Calculated properties

Cd$_{5}$Se$_{2}$Te$_{3}$ in I$\bar{4}$m2, at 3 GPa | PET-OMat-S (machine-learned potential) | average volume per atom 31 Å³/atom
B$_{4}$N$_{3}$As in Pmm2 | HSE | calculated smallest valence-to-conduction band gap at the same k-point 1.362 eV
quartz (SiO$_{2}$) in P3$_{2}$21, +1.5% biaxial strain in the (11-20) plane | non-SCC DFTB (tight binding) | average volume per atom 13 Å³/atom; vs experiment: unstrained SiO2 (P3221): volume 12.58 Å³/atom (298 K, diffraction)
Lu$_{4}$AlNbO$_{10}$ in Cc | MACE-MPA-0 (machine-learned potential) | wavenumber of the lowest-lying optical phonon at the Brillouin zone centre (negative if imaginary) 36.75 cm⁻¹
YScGa$_{2}$N$_{4}$ in Cm | LDA | formation energy -1.2 eV per atom
WSb2 in C2/m | GGA-PBEsol | average volume per atom 21 Å³/atom
SnGeO4 in P2/c, +2% biaxial strain in the (001) plane | GGA-PBE | average electron effective mass 0.16 m_e
CdCu$_{3}$SnSiO$_{8}$ in R3m | HSE | calculated E$_{g}$ 2.9 eV
SnSi$_{3}$Ge$_{4}$ in P$\bar{4}$3m | PET-OMat-S (machine-learned potential) (remark: without LO-TO splitting) | highest optical phonon frequency at Γ 374 cm⁻¹
Janus SnSSe in P3m1 | PBE+D3(BJ) | calculated E$_{g}$ 0.7 eV; vs experiment: SnSSe (alloy, P-3m1): band gap 1.59 eV (nanostructure, diffuse reflectance)
wurtzite BP | LDA | elastic stiffness coefficient c$_{33}$ 480.0 GPa | elastic stiffness coefficient c$_{44}$ 140.7 GPa
Nb$_{3}$WO$_{8}$ in P2/m, +2% biaxial strain in the (001) plane, other dimensions held | r²SCAN (remark: doubtful) | strain energy 15.24 meV atom⁻¹
RhCo in R$\bar{3}$m | r²SCAN | average volume per atom 13 Å³/atom
Bi$_{2}$RuAlO$_{6}$ in Fm$\bar{3}$m, at 2 GPa | GGA-PBEsol | electronic DOS in a window of about ±0.2 eV centered on the Fermi energy 0.435 states/eV per atom | degree of spin polarisation around E$_{F}$ -16.50 %
HfSi$_{2}$N$_{4}$ in R3m, -1% biaxial strain in the (11-20) plane | GFN1-xTB (tight binding) | calculated smallest valence-to-conduction band gap at the same k-point 1.386 eV
2H-CuAlO$_{2}$ in P6$_{3}$/mmc, -3.6% biaxial strain in the (0001) plane, other dimensions held | r²SCAN (remark: without LO-TO splitting) | highest optical phonon frequency at Γ 923 cm⁻¹; vs experiment: unstrained CuAlO2 (rhombohedral delafossite, R-3m): highest zone-centre phonon 767.2 cm⁻¹ (Raman spectroscopy)
tetragonal SrRuO$_{3}$ in I4/mcm, +2% biaxial strain in the (001) plane | GGA-PBE | electronic DOS in a window of about ±0.2 eV centered on the Fermi energy 0.508 states/eV per atom | degree of spin polarisation around E$_{F}$ -31.38 % | maximum site-projected spin moment 1.278 μB | strain energy 7.922 meV atom⁻¹ | direction-averaged in-plane stress σ$_{ip}$ (positive for tension) 5.185 GPa; vs experiment: SrRuO3 (Pnma): ordered moment 1.4 μB (for Ru, at a low temperature, by neutron diffraction, on a powder)
WSSe, atomically thin sheet, +0.8% biaxial strain in its plane | Stillinger-Weber (force field) | strain energy 1.802 meV atom⁻¹ | average in-plane stress σ$_{2D}$ (+ tensile, − compressive) 1.182 N/m
Ga2PAs in P-4m2, +0.75% shear strain between [110] and [001] | GW (G₀W₀@PBEsol) | calculated E$_{g}$ 1.5 eV; vs experiment: unstrained Ga2PAs (alloy, F-43m): band gap 2.0 eV (300 K)
TiSiC2 in P3m1, P3m1 order with 12% unlike pairs | PET-OMAD-S (machine-learned potential) | energy relative to the P63mc ordering -53.95 meV atom⁻¹
Ti$_{3}$C$_{2}$Al MAX phase | WC | electronic DOS in a window of about ±0.4 eV centered on the Fermi energy 0.319 states/eV per atom
LaNaO$_{2}$ in R$\bar{3}$m, at 10 GPa | HSE06+D3(BJ) | calculated E$_{g}$ 3.4 eV
TiMo$_{3}$N$_{4}$ in P2/m | MACE-MPA-0 (machine-learned potential) | wavenumber of the lowest-lying optical phonon at the Brillouin zone centre (negative if imaginary) 51.03 cm⁻¹
Sn$_{2}$Ge$_{2}$SSe$_{3}$ in Pm, +2.25% shear strain between [001] and [100] | rVV10 | calculated smallest valence-to-conduction band gap at the same k-point 0.873 eV
damiaoite (PtIn$_{2}$), +2% biaxial strain in the (001) plane | GGA-PBEsol (remark: without LO-TO splitting) | highest optical phonon frequency at Γ 146 cm⁻¹
Y$_{3}$Cr$_{3}$Co$_{5}$Sn$_{4}$ in P6$_{3}$mc | GGA-PBE | maximum site-projected spin moment 2.540 μB
CuBiSe2 in P3m1 | PBE+D3(BJ) | formation energy -0.1 eV per atom; vs experiment: CuBiSe2 (phase not stated): formation enthalpy -105.9 kJ/mol (298 K, EMF)
MgHg$_{5}$S$_{3}$Se$_{3}$ in P3m1 | GGA-PBEsol | average volume per atom 27 Å³/atom
In$_{2}$SeS in R3m, +1.5% uniaxial strain along [0001], other dimensions held | PBE+D3(BJ) | mean nearest-neighbour (NN) spacing 2.601 Å | d$_{min}$(S–first shell) 2.558 Å | distance from sulfur to the furthest atom in its first coordination sphere 2.558 Å
KCdSb in P4/nmm, -3% biaxial strain in the (001) plane | LDA (remark: doubtful: the k-mesh, or the interpolation on it, may be too coarse) | wavenumber of the lowest-lying optical phonon at the Brillouin zone centre (negative if imaginary) 27.80 cm⁻¹
AgPd in P3m1, +2.4% biaxial strain in the (11-20) plane | PET-OMat-S (machine-learned potential) | strain energy 10.77 meV atom⁻¹ | direction-averaged in-plane stress σ$_{ip}$ (positive for tension) 4.319 GPa
ZrTi$_{2}$SnTe$_{8}$ in C2/m, -2.25% uniaxial strain along [010], other dimensions held | PBE+D3(BJ) | mean nearest-neighbour (NN) spacing 2.787 Å | d$_{min}$(Sn–first shell) 2.932 Å | distance from tin to the furthest atom in its first coordination sphere 2.951 Å